Simulation summary

Experiment gives HfS2 (C6) a band gap of 1.96 eV (indirect). Within PBEsol, HfS2 (#227) is found to have a computed E_gap of 0.6 eV.
BiP3Se2Te4 (#44) was studied in r2SCAN, where its computed E_gap equals 0.0 eV.
In2GaP3 (Imm2) (+1.6% uniaxial strain along [010]) was studied in HSE06@PBE, where its computed E_gap equals 1.5 eV.
In experiments on unstrained SiC (21R, R3m), the band gap is 2.86 eV (4.2 K, indirect, exciton gap (exciton binding energy not added)). 21R-SiC (+1.6% (0001) biaxial strain, out-of-plane dimension fixed) was studied in PBE, where its computed E_gap equals 1.8 eV.
Within LDA, Bi2Te (P-3m1) (on the lattice of Sb2Te) is found to have a computed E_gap of 0.0 eV.
PF4Cl (#129) was studied in PBE, where its computed E_gap equals 2.4 eV.
Within HSE06@PBE, SnSiSe2F2 (#31) is found to have a computed E_gap of 1.8 eV.
ordered Rb0.6Na0.4Br (#139) (+4.5% (001) biaxial strain, out-of-plane dimension fixed) was studied in PBE+rVV10L, where its computed E_gap equals 3.5 eV.
Within LDA, K2NiF4-type Sr2ZrO4 is found to have a computed E_gap of 3.1 eV.
SiGe5 (#119) was studied in LDA, where its computed E_gap equals 0.5 eV.
Measurements on MgZn2O3 (alloy, P63mc) find a band gap of 3.99 eV (film, optical transmission). MgZn2O3 (#36) was studied in HSE06@PBE, where its computed E_gap equals 3.2 eV.
AgIn (#164) (+1% biaxial strain parallel to (0001)) was studied in AM05, where its computed E_gap equals 0.0 eV.
As measured, TaFe2 (P63/mmc) has a band gap of 0 eV (metallic, no gap). TaFe2 (#194) was studied in LDA, where its computed E_gap equals 0.0 eV.
smithsonite (ZnCO3) was studied in PBE0@PBE, where its computed E_gap equals 6.7 eV.
Zn2ZrTiO6 (#146) (fixed Cd2ZrTiO6 cell) was studied in PBEsol, where its computed E_gap equals 2.2 eV.
Within revTPSS, a sheet of HfTiS4 is found to have a computed E_gap of 0.5 eV.
BaPI (Cc) (+2.4% biaxial strain in the (010) plane, other dimensions held) was studied in PBE+D3, where its computed E_gap equals 0.3 eV.
Within HSE06, Sc3BSn (#221) is found to have a computed E_gap of 0.0 eV.
Within WC, ordered Hf0.25Ti0.75O2 (#8) (-1.2% biaxial strain parallel to (001)) is found to have a computed E_gap of 2.9 eV.
As measured, GeO2 (P42/mnm) has a band gap of 4.68 eV (rutile). rutile GeO2 was studied in HSE06@PBE, where its computed E_gap equals 3.0 eV.
As measured, unstrained SbSeBr (Pnma) has a band gap of 1.92 eV (single crystal, photoconductivity spectrum). Within HSE06@PBE, SbSeBr (#62) (fixed SbSBr cell) is found to have a computed E_gap of 1.6 eV.
Within LDA, RbAgF3 (#221) (+1% uniaxial deformation along [111], cell otherwise fixed) is found to have a computed E_gap of 0.0 eV.
Within PBE, Fe5Pt2 (#12) is found to have a computed E_gap of 0.0 eV.
Within PBE0, Pb2SnTiO6 (#99) is found to have a computed E_gap of 3.7 eV.